DFT results

| Formula | Symmetry | Case | measured | Method | Remark | Result |
|---|---|---|---|---|---|---|
| tetragonal La$_{2}$CuAl | No. 123 | -1.5% uniaxial deformation along [001], cell otherwise fixed | - | PET-OMAD-S (machine-learned potential) | doubtful: it relaxed to a cell whose proportions differ from the given one's by over 8% | energy difference ΔE with respect to the unstrained lattice 1.403 meV atom⁻¹; longitudinal stress in uniaxial tension (+) or compression (−) -1.282 GPa |
| orthorhombic TiSi (titanium monosilicide) | No. 65 | -0.8% uniaxial deformation along [001] | unstrained TiSi (Pnma): band gap = 0 eV (metallic, no gap) | TPSS | - | calculated bandgap energy 0.00 eV |
| rhombohedral Zr$_{3}$SiO$_{8}$ | No. 166 | - | - | SCAN | - | atomic volume 10.4 Å3/atom |
| SrLuCuS3 | Cmcm | -1.5% biaxial strain in the (001) plane | - | GGA-PBEsol | - | calculated lowest direct bandgap 1.367 eV |
| Al3As2Sb | Cm | +1% biaxial strain in the (001) plane | - | PET-MAD-S 1.6 (machine-learned potential) | - | atomic volume 25.3 Å3/atom |
| CuAu-ordered InGaSb$_{2}$ | - | +1% uniaxial deformation along [110] | - | PET-OMat-S (machine-learned potential) | - | atomic volume 33.3 Å3/atom |
| Ga6Al2NP7 | Pm | +1.6% biaxial strain in the (100) plane | - | HSE06@PBE | - | calculated lowest direct bandgap 1.443 eV |
| rhombohedral CsCuF$_{2}$ | No. 166 | - | - | PET-MAD-S 1.6 (machine-learned potential) | - | enthalpy of formation -1.79 eV/atom |
| epsilon-Cu$_{3}$Sn | No. 59 | under biaxial strain of +0.75% in the (001) plane | unstrained Cu3Sn (Pmmn): volume = 14.05 Å³/atom (diffraction) | PET-OMAD-S (machine-learned potential) | - | atomic volume 13.9 Å3/atom |
| Nb3AsP2 | Cm | - | - | GGA-PBE | - | shortest center-to-vertex distance in the P coordination polyhedron 2.520 Å; distance from phosphorus to the furthest atom in its first coordination sphere 2.568 Å |
| hexagonal Mo$_{3}$InTe$_{3}$ | No. 176 | under biaxial strain of +1% in the (11-20) plane | unstrained Mo3InTe3 (Tl2Mo6Se6 type, P63/m): a = 9.326, c = 4.59 Å (powder, X-ray diffraction) | GGA-PBEsol | - | c-axis length 4.609 Å; ρ$_{calc}$ 7.518 g/cc; mean distance to the closest neighbouring atom 2.822 Å; shortest center-to-vertex distance in the Te coordination polyhedron 2.789 Å; distance from tellurium to the furthest atom in its first coordination sphere 2.870 Å; ε$_{⊥}$ (normal to the (11-20) plane) -0.913 % |
| rhombohedral CsKClI | No. 160 | - | - | GGA-PBE | - | static dielectric constant ε$_{0}$ 6.3 |